Simulation summary

According to PET-MAD-S 1.6 (machine-learned potential), CuIn4 (space group I4/mmm) (+2% strain applied along the [001] axis) (remark: doubtful: it relaxed to a cell whose proportions differ from the given one's by over 8%) has an energy relative to the unstrained cell of 0.577 meV/atom and a uniaxial stress, positive in tension of 0.472 GPa.
According to GGA-PBE, Tm12Fe3In2 (space group I4/mmm) has a volume of 25 Å³/atom.
According to PBE+D3(BJ), ScBP2 (space group P3m1) has a density of states within about 0.4 eV of the Fermi level of 0.416 states/eV per atom.
According to GGA-PBEsol, TaReSe4 (space group P-6m2) (at a pressure of 0.5 GPa) has a calculated band gap of 0.0 eV.
According to HSE06@PBE, a sheet of AlCl3 has a calculated smallest direct gap of 7.118 eV.
According to MACE-MPA-0 (machine-learned potential), AgCu2Sb (space group P3m1) (-1.5% strain applied along the [11-20] axis) has an energy relative to the unstrained cell of 0.348 meV/atom and a uniaxial stress, positive in tension of -0.418 GPa.
According to r2SCAN meta-GGA, SbO2 (space group Fm-3m) has a volume of 12 Å³/atom. Experiment gives SbO2 (Pna21) a volume of 12.90 Å³/atom (diffraction).
According to GGA-PBE, Ni3Cu3Sn2 (space group Pmm2) (-1% strain applied along the [001] axis) has a density of states within about 0.2 eV of the Fermi level of 0.508 states/eV per atom.
At the MACE-MPA-0 (machine-learned potential) level, HfNi6Al (space group P4/mmm) shows a shear modulus (Hill average) of 90.69 GPa, a Young's modulus (Hill average) of 231.7 GPa, an elastic constant C11 of 270.3 GPa, an elastic constant C12 of 127.0 GPa, an elastic constant C13 of 134.8 GPa and an elastic constant C33 of 231.1 GPa.
According to r2SCAN meta-GGA, LiFePO4 (space group I-4) (NSP calculation) has an energy relative to the ferromagnetic start of 3249 meV per Fe atom.
At the GGA-PBEsol level, CaCO3 (space group Pnma) ((001)-plane biaxial strain: +1.6%) shows a volume of 12 Å³/atom. In the lab, unstrained CaCO3 (Pnma) shows a volume of 11.36 Å³/atom (diffraction).
At the GGA-PBE level, GaAlP2 (space group P3m1) (at a pressure of 2 GPa) (remark: without LO-TO splitting) shows a highest zone-center phonon of 438 cm-1.
At the GGA-PBEsol level, InScN2 (space group Pna2_1) shows a lattice constant a of 6.115 Å, a lattice constant b of 7.048 Å, a lattice constant c of 5.481 Å, a density of 5.280 g/cm³, a mean distance to the nearest neighbour of 2.105 Å and a shortest distance from In to its first shell of neighbours of 2.158 Å.
According to MACE-MPA-0 (machine-learned potential), Cu4ICl3 (space group P-43m) ((111) in-plane biaxial strain of -3%, no out-of-plane cell relaxation) has an energy relative to the unstrained cell of 11.45 meV/atom and a mean in-plane stress, positive in tension of -2.903 GPa.
According to SevenNet-l3i5 (machine-learned potential), NbTi3O8 (space group C222) has a volume of 12 Å³/atom.
At the r2SCAN meta-GGA level, CdZnSi4O10 (space group Amm2) (remark: doubtful) shows a hole mass (harmonic mean over directions) of 5.288 m_e.